PBE run on Al1 Ga3 O12 Sc4 (space group #146) finished: calculated band gap Eg = 4.0 eV
PBE run on InGaPSb (space group R3m), (11-20) surface, 6.4 Å film finished: calculated band gap Eg = 0.2 eV
PBE0@PBE run on Hf2ZrS2Se4 (space group Cm), sheet, 2 layers finished: calculated band gap Eg = 1.9 eV
PBEsol run on Sr2Ca2Bi2O (space group Imm2), (100) surface, 7.2 Å film finished: calculated band gap Eg = 0.0 eV
HSEsol run on ordered Sn0.75Ge0.25Se2 (space group #164), isolated sheet, 2-layer finished: calculated band gap Eg = 0.9 eV
HSEsol run on GeC (space group R-3m) finished: calculated band gap Eg = 1.1 eV
PBE run on CaSb2 (calcium diantimonide), (010) slab, roughly 9 Å in thickness, outermost Ca sites occupied by Cd finished: calculated band gap Eg = 0.0 eV
PBE0@PBE run on (11-20)-oriented ordered Cd0.5Zn0.5Te surface (space group #160), 6.8-Å-thick slab finished: calculated band gap Eg = 3.0 eV
optB88-vdW run on Al3 Ba3 Ge2 Si1 (space group #155) finished: calculated band gap Eg = 0.0 eV
HSE06@PBE run on (001)-oriented B1 sodium fluoride surface, 9.0-Å-thick slab finished: calculated band gap Eg = 7.8 eV; vs lab value: bulk NaF (NaCl structure, Fm-3m): band gap = 11.6 eV
optB88-vdW run on TaTe2 (tantalum ditelluride) (space group #194) finished: calculated band gap Eg = 0.0 eV; vs lab value: TaTe2 (C2/m): band gap = 0 eV (metallic, no gap)
r2SCAN run on (010)-oriented Al2 In1 P3 surface (space group #44), 11.9-Å-thick slab finished: calculated band gap Eg = 1.4 eV
PBEsol run on (11-20)-oriented Ce2 Ni1 Si3 surface (space group #187), 8.1-Å-thick slab finished: calculated band gap Eg = 0.0 eV
PBE0@PBE run on cubic boron arsenide (space group #216) finished: calculated band gap Eg = 2.5 eV; vs lab value: band gap = 1.82 eV (zincblende)
LDA run on TiNiGeSi (space group Pmn21), (100) surface, 7.7 Å film finished: calculated band gap Eg = 0.0 eV
LDA (VWN) run on marcasite iron ditelluride (space group #58) finished: calculated band gap Eg = 0.0 eV; vs lab value: band gap = 0.92 eV (marcasite, polycrystal, thermal gap, from data above 600 K)
PBE run on In3Al2P5 (space group Imm2) finished: calculated band gap Eg = 1.2 eV; vs lab value: In3Al2P5 (alloy, P63mc): band gap = 2.23 eV (nanostructure, 300 K, photoluminescence)
PBE run on ZrSiO4 (zirconium silicate) (space group #119), (100) face, 5.6-Å-thick slab finished: calculated band gap Eg = 3.2 eV; vs lab value: bulk ZrSiO4 (phase not stated): band gap = 6.5 eV (approximate)
PBE run on (110)-oriented As1 Mo1 P1 surface (space group #36), 12.4-Å-thick slab finished: calculated band gap Eg = 0.0 eV
HSE06@PBE run on GaN (gallium nitride) finished: calculated band gap Eg = 2.9 eV; vs lab value: band gap = 3.4 eV (wurtzite, optical)
HSE06 run on (11-20)-oriented ordered Sc0.5Ga0.5N surface (space group #156), 8.4-Å-thick slab finished: calculated band gap Eg = 2.9 eV
GFN1-xTB (tight binding) run on ordered Sn0.0625Ge0.0625Si0.875 (space group #8) finished: calculated band gap Eg = 0.3 eV
HSE06 run on Mo2 S6 W1 (space group #8) finished: calculated band gap Eg = 1.4 eV
HSE03 run on Bi4 S6 Sb4 Se3 Te3 (space group #6) finished: calculated band gap Eg = 0.5 eV
PBEsol run on Pd1 Pt1 S2 Se2 (space group #2) finished: calculated band gap Eg = 0.4 eV
HSEsol run on Cu2 Ga1 In1 Se4 (space group #121) finished: calculated band gap Eg = 0.8 eV
RPBE run on (11-20)-oriented Al1 In2 N1 P2 surface (space group #156), 5.8-Å-thick slab finished: calculated band gap Eg = 0.7 eV
PBE0@PBE run on SbPO4 (space group P21/m) finished: calculated band gap Eg = 6.0 eV
AM05 run on Lu1 Nb1 O8 Sc1 Ta1 (space group #3) finished: calculated band gap Eg = 3.7 eV
r2SCAN+rVV10 run on Sb2Se3 (space group Pnma) finished: calculated band gap Eg = 1.0 eV; vs lab value: band gap = 1.29 eV (orthorhombic, (Sb4Se6)n ribbons along c, single crystal, 300 K, optical absorption)
PBE+D3 run on (101)-oriented Cu1 Li1 S1 surface (space group #131), 9.5-Å-thick slab finished: calculated band gap Eg = 1.1 eV; vs lab value: Cu1 Li1 S1 (phase not stated): optical gap = 2.0 eV (indirect transition assumed, sputtered film, optical transmission and reflection)
PBE0@PBE run on (010)-oriented Bi2 Na2 S3 Te1 surface (space group #8), 6.3-Å-thick slab finished: calculated band gap Eg = 1.8 eV